DFT results

[GGA-PBEsol] barium silver oxide BaAg2O2 [#141] (remark: without LO-TO splitting): top zone-centre optical mode = 526 cm-1
[r2SCAN meta-GGA] Al3GaAsSb3 [#38] (remark: without LO-TO splitting): top zone-centre optical mode = 353 cm-1
[PET-OMAD-S (machine-learned potential)] Si2S3O [#5], (010) in-plane biaxial strain of +3%, no out-of-plane cell relaxation (remark: without LO-TO splitting): top zone-centre optical mode = 930 cm-1
[GGA-PBEsol] manganese nickel oxide MnNiO2 [#65] (remark: without LO-TO splitting): top zone-centre optical mode = 448 cm-1
[GGA-PBEsol] 4H-copper (remark: without LO-TO splitting): top zone-centre optical mode = 258 cm-1
[GGA-PBEsol] CaMgSeS [Amm2], -1.2% uniaxial strain along [010] (remark: without LO-TO splitting): top zone-centre optical mode = 349 cm-1
[GGA-PBEsol] W5Ti3 intermetallic [#115] (remark: without LO-TO splitting): top zone-centre optical mode = 318 cm-1
[HSE06+D3(BJ)] HgI (mercurous iodide) [#139] (remark: without LO-TO splitting): top zone-centre optical mode = 217 cm-1 [measured: highest zone-centre phonon 194 cm⁻¹ (Raman and infrared spectroscopy)]
[r2SCAN meta-GGA] In4NAs3 [P3m1], at 6 GPa (remark: without LO-TO splitting): top zone-centre optical mode = 532 cm-1
[SevenNet-0 (machine-learned potential)] barium scandium iron oxide Ba2ScFeO6 [#225] (remark: not the ground state; without LO-TO splitting): top zone-centre optical mode = 490 cm-1
[GGA-PBEsol] SnGe7C2 [#119], +2% (100) biaxial strain (remark: without LO-TO splitting): top zone-centre optical mode = 480 cm-1
[GGA-PBEsol] Cr2LaSi2C [#123], ε_[001] = +0.5%, uniaxial (remark: without LO-TO splitting): top zone-centre optical mode = 554 cm-1
[MACE-MPA-0 (machine-learned potential)] Na2In2TeSe3 [C2], on the lattice of Ag2In2TeSe3 (remark: without LO-TO splitting): top zone-centre optical mode = 236 cm-1
[GGA-PBEsol] ZnIn4N4S [R3m] (remark: without LO-TO splitting): top zone-centre optical mode = 587 cm-1
[GGA-PBEsol] La2Ru2GeSi [P4mm], at 2 GPa (remark: without LO-TO splitting): top zone-centre optical mode = 355 cm-1
[GFN1-xTB (tight binding)] Ga5As4Sb [I-4m2] (remark: without LO-TO splitting): top zone-centre optical mode = 240 cm-1
[MACE-MPA-0 (machine-learned potential)] barium palladium hydride Ba2PdH4 [#139] (remark: without LO-TO splitting): top zone-centre optical mode = 1774 cm-1
[GGA-PBEsol] CaCu4Zn2 intermetallic [#139] (remark: without LO-TO splitting): top zone-centre optical mode = 268 cm-1
[MACE-MPA-0 (machine-learned potential)] AgSeO4 [#2] (remark: without LO-TO splitting): top zone-centre optical mode = 725 cm-1
[GGA-PBEsol] cesium sodium scandium hydride Cs2NaScH6 [#225] (remark: without LO-TO splitting): top zone-centre optical mode = 1311 cm-1
[GGA-PBEsol] CaRuO3 (calcium ruthenium trioxide) [#63] (remark: without LO-TO splitting): top zone-centre optical mode = 660 cm-1
[GGA-PBEsol] PdGa intermetallic [#62] (remark: without LO-TO splitting): top zone-centre optical mode = 222 cm-1
[optB86b-vdW] Co3Ga intermetallic [#225] (remark: doubtful: the run may have ended in a false, metastable or unconverged electronic or spin state; without LO-TO splitting): top zone-centre optical mode = 261 cm-1
[DFT-LDA] Sc2Te3 (scandium(III) telluride) [#167] (remark: without LO-TO splitting): top zone-centre optical mode = 274 cm-1
[GGA-PBEsol] zinc beryllium selenide ZnBeSe2 [#122] (remark: without LO-TO splitting): top zone-centre optical mode = 523 cm-1
[r2SCAN meta-GGA] RbCl2 [I4/mmm] (remark: without LO-TO splitting): top zone-centre optical mode = 356 cm-1
[HSE06 hybrid DFT] V2AlC MAX phase [P63/mmc], -2% uniaxial strain along [11-20] (remark: without LO-TO splitting): top zone-centre optical mode = 736 cm-1
[PET-OMat-S (machine-learned potential)] scandium nickel gallium silicide Sc3NiGa3Si2 [#189] (remark: without LO-TO splitting): top zone-centre optical mode = 322 cm-1
[PET-OMat-S (machine-learned potential)] iron vanadium fluoride FeVF6 [#225] (remark: not the ground state; without LO-TO splitting): top zone-centre optical mode = 592 cm-1
[PET-OMAD-S (machine-learned potential)] copper lead phosphide CuPb2P3 [#44] (remark: without LO-TO splitting): top zone-centre optical mode = 330 cm-1
[r2SCAN meta-GGA] CdIn2SiO6 [R3] (remark: without LO-TO splitting): top zone-centre optical mode = 703 cm-1
[GGA-PBEsol] Hg4CdSe2Te3 [#160] (remark: without LO-TO splitting): top zone-centre optical mode = 167 cm-1